{"formula": "indium gold oxide InAuO", "sg": "Cmme", "xc": "GGA-PBE", "DOS within ~0.4 eV of E_F [states/eV per atom]": 0.117}
{"formula": "Au-Ag-Sn compound Au₃Ag₃Sn₂", "sg": "Pmm2", "case": "+0.8% uniaxial deformation along [010]", "xc": "GGA-PBEsol", "unit cell dimension a [Å]": 3.020, "b [Å]": 9.473, "unit cell dimension c [Å]": 5.291, "density [g/cm^3]": 12.63, "average nearest-neighbor distance [Å]": 2.893, "d_min(Ag–first shell) [Å]": 2.841}
{"formula": "NbReS₂Se₂", "sg": "P3m1", "xc": "DFT-LDA", "remark": "doubtful: it includes the strain energy of another functional's geometry", "formation energy from the elements [eV per atom]": -0.70}
{"formula": "FeAsCl", "sg": "Pmn2₁", "case": "pressure: 2.5 GPa", "xc": "GGA-PBEsol", "unit cell dimension a [Å]": 3.367, "b [Å]": 5.683, "unit cell dimension c [Å]": 4.800, "density [g/cm^3]": 6.010, "average nearest-neighbor distance [Å]": 2.238, "d_min(Cl–first shell) [Å]": 2.255}
{"formula": "ordered In₀.₇₅Al₀.₂₅N", "sg": "R3m", "case": "+1.6% (0001) biaxial strain", "xc": "LDA (VWN)", "remark": "doubtful: the gap is so narrow that the bands may be crossed or inverted", "calculated direct band gap [eV]": 0.015}
{"formula": "silver thallium manganese fluoride AgTl₄MnF₉", "sg": "Pmc2₁", "xc": "r²SCAN", "magnetization M [μ_B/atom]": 0.20}
{"formula": "In₅AlN₄As₂", "sg": "Cm", "xc": "PET-OMAD-S (machine-learned potential)", "Voigt–Reuss–Hill shear modulus [GPa]": 40.06, "isotropic Young's modulus in the Voigt–Reuss–Hill (VRH) scheme [GPa]": 105.2, "ν (Hill average)": 0.313, "empirically estimated Vickers hardness [GPa]": 6.049, "longitudinal sound velocity v_l (polycrystalline) [km s⁻¹]": 4.907, "v_t (polycrystal) [km s⁻¹]": 2.558}
{"formula": "ordered Zr₀.₇₅Hf₀.₂₅O₂", "sg": "P4̄m2", "case": "+0.75% (001) biaxial strain", "xc": "GGA-PBE", "energy difference ΔE with respect to the unstrained lattice [meV/atom]": 2.156, "average in-plane normal stress (+ tensile, − compressive) [GPa]": 3.997}
{"formula": "chalcopyrite CuInSe2", "sg": "I-42d", "case": "+1.5% uniaxial strain along [110]", "xc": "PBEsol+D3(BJ)", "cell volume per atom [Å3/atom]": 23.5, "lab value": "unstrained CuInSe2 (I-42d): volume 24.26 Å³/atom (diffraction)"}
{"formula": "tantalum aluminum carbide Ta₂Al₃C₄", "sg": "P6₃/mmc", "xc": "MACE-MPA-0 (machine-learned potential)", "cell volume per atom [Å3/atom]": 11.3}
{"formula": "In2SeS", "sg": "P3m1", "xc": "MACE-MPA-0+D3(BJ) (machine-learned potential)", "K_0 [GPa]": 29}
{"formula": "C15 HfCo2", "sg": "Fd-3m", "xc": "GGA-PBE", "cell volume per atom [Å3/atom]": 13.6, "lab value": "volume 13.68 Å³/atom (diffraction)"}
{"formula": "lead zirconium hafnium oxide Pb₂ZrHfO₆", "sg": "Pmm2", "xc": "MACE-MPA-0 (machine-learned potential)", "min. optical phonon freq. at Γ (imag. as negative) [cm^-1]": -58.08}
{"formula": "ordered ZnS₀.₅Se₀.₅", "sg": "P3m1", "xc": "Stillinger-Weber (force field)", "elastic constant C44 [GPa]": 35.41, "ν (Hill average)": 0.320, "longitudinal sound velocity v_l (polycrystalline) [km s⁻¹]": 5.255, "v_t (polycrystal) [km s⁻¹]": 2.706, "Debye temperature (elastic) [K]": 324.9}
{"formula": "CaMnSi₃O₈", "sg": "Pc", "xc": "r²SCAN", "maximum local spin moment [μ_B]": 4.520}
{"formula": "GaP", "sg": "F-43m", "case": "on the lattice of InP", "xc": "GGA-PBEsol", "remark": "doubtful: the gap is so narrow that the bands may be crossed or inverted", "calculated direct band gap [eV]": 0.019, "lab value": "unstrained GaP (zincblende, F-43m): smallest direct gap 2.8 eV (Γ15v to Γ1c)"}
{"formula": "potassium sodium chromium oxide K₃NaCr₂O₈", "sg": "P3̄m1", "case": "+3% uniaxial deformation along [0001]", "xc": "GGA-PBEsol", "remark": "without LO-TO splitting", "maximum zone-center phonon frequency (no LO-TO splitting) [cm^-1]": 977, "lab value": "unstrained K3NaCr2O8 (P-3m1): highest zone-centre phonon 943.5 cm⁻¹ (powder, 297 K, infrared absorption)"}
{"formula": "calcium ruthenium oxide CaRuO₃", "sg": "Imma", "xc": "GGA-PBEsol", "formation energy from the elements [eV per atom]": -1.88}
{"formula": "scandium chromium carbide ScCrC₂", "sg": "P6₃/mmc", "xc": "GGA-PBEsol", "formation energy from the elements [eV per atom]": -0.44}
{"formula": "SrPbTi2O6", "sg": "P4/mmm", "xc": "r2SCAN+rVV10", "cell volume per atom [Å3/atom]": 12.0}
{"formula": "alpha-MgSO₄", "case": "[010], [100] shear strain component = +5.4%", "xc": "GGA-PBE", "remark": "doubtful", "directionally averaged hole effective mass (harmonic mean) [m₀]": 2.286}
{"formula": "Ba-Zr-Ga compound BaZrGa₆", "sg": "P4/mmm", "xc": "PET-OMat-S (machine-learned potential)", "formation energy from the elements [eV per atom]": -0.25}
{"formula": "NiAs2", "sg": "C2/c", "case": "+2% uniaxial strain along [001]", "xc": "GGA-PBE", "remark": "without LO-TO splitting", "maximum zone-center phonon frequency (no LO-TO splitting) [cm^-1]": 299}
{"formula": "TiHf₂SiO₈", "sg": "Pm", "xc": "GGA-PBEsol", "remark": "doubtful", "electron effective mass [m₀]": 1.42}